{"compound": "CuCdGaO3", "space_group": "P3m1", "method": "SCAN", "remark": "doubtful: the average over energy may be far from the value at the Fermi level itself, and can even change the other way", "average DOS within approximately ±0.2 eV of the Fermi level [states/eV per atom]": 0.606}
{"compound": "rutile NiF2", "space_group": "P42/mnm", "system": "-0.8% biaxial strain in the (001) plane", "method": "HSE06 hybrid DFT", "total magnetic moment per atom [μB/atom]": 0.00}
{"compound": "NiPd₄Pt₃Si₈", "space_group": "Pm", "system": "uniaxially strained by -3% along [100]", "method": "DFT-LDA", "cell length a [angstrom]": 5.327, "unit cell dimension b [angstrom]": 3.550, "c-axis lattice parameter [angstrom]": 11.88, "D_calc [g/cm^3]": 9.563, "average nearest-neighbour interatomic distance [angstrom]": 2.375, "distance from platinum to the closest atom in its first coordination shell [angstrom]": 2.350}
{"compound": "W₃S₅Se", "system": "2D slab", "method": "DFT (PBEsol)", "remark": "doubtful", "IP [eV]": 5.48}
{"compound": "Al₈TaTi₃", "space_group": "Imm2", "system": "(010)-plane biaxial strain: -2%", "method": "EAM (force field)", "remark": "doubtful: it relaxed to a cell whose proportions differ from the given one's by over 8%", "volume per atom [A^3/atom]": 17.0}
{"compound": "GeSi₃C₃Sn", "space_group": "P3m1", "method": "r2SCAN+rVV10", "average DOS within approximately ±0.4 eV of the Fermi level [states/eV per atom]": 0.129}
{"compound": "AlBPSb", "space_group": "R3m", "method": "DFT (PBE)", "K0 [GPa]": 85}
{"compound": "Al₆CuNi", "space_group": "P-6m2", "system": "pressure: 6 GPa", "method": "DFT-LDA", "cell length a [angstrom]": 4.152, "c-axis lattice parameter [angstrom]": 7.383, "D_calc [g/cm^3]": 4.280, "average nearest-neighbour interatomic distance [angstrom]": 2.396, "distance from nickel to the closest atom in its first coordination shell [angstrom]": 2.382, "first-shell Ni bond distance (max.) [angstrom]": 2.716}
{"compound": "Al₃As₂Sb", "space_group": "I-4m2", "system": "uniaxial ε_[001] = +1.5%, ε⊥ = 0", "method": "r2SCAN meta-GGA", "calculated min. direct gap [eV]": 1.571}
{"compound": "TiZrSr₂O₆", "space_group": "P4mm", "method": "DFT (PBEsol)", "cell length a [angstrom]": 4.003, "c-axis lattice parameter [angstrom]": 8.158, "D_calc [g/cm^3]": 5.213, "average nearest-neighbour interatomic distance [angstrom]": 2.100}
{"compound": "Ga3P2As", "space_group": "Imm2", "method": "MACE-MPA-0 (machine-learned potential)", "volume per atom [A^3/atom]": 21.7}
{"compound": "Ta₂PdP₃F₃", "space_group": "Cm", "method": "r2SCAN+rVV10", "calculated min. direct gap [eV]": 0.365}
{"compound": "Fe7NiB4", "space_group": "Amm2", "system": "at 2.5 GPa", "method": "DFT (PBE)", "volume per atom [A^3/atom]": 8.9}
{"compound": "K2TaNbO6", "space_group": "P4/mmm", "system": "+2% biaxial strain in the (001) plane", "method": "GW (G0W0 from PBE)", "calculated min. direct gap [eV]": 2.953}
{"compound": "bct Sn", "space_group": "I4/mmm", "system": "(110)-plane biaxial strain: +1.2%", "observed": "unstrained Sn (I4/mmm): a = 3.182, c = 5.831 Å (diffraction); unstrained Sn (white (β), I41/amd): density = 7.28 g/cm³ (298 K)", "method": "r2SCAN meta-GGA", "cell length a [angstrom]": 3.524, "c-axis lattice parameter [angstrom]": 4.430, "D_calc [g/cm^3]": 7.168, "average nearest-neighbour interatomic distance [angstrom]": 3.309, "distance from tin to the closest atom in its first coordination shell [angstrom]": 3.309, "first-shell Sn bond distance (max.) [angstrom]": 3.524}
{"compound": "Zn₂SrP₂", "space_group": "P-3m1", "system": "applied [11-20]–[0001] shear of +1.5%", "observed": "unstrained Zn2SrP2 (P-3m1): band gap = 1.7 eV (powder, diffuse reflectance)", "method": "HSE06@PBE", "calculated energy gap [eV]": 1.49}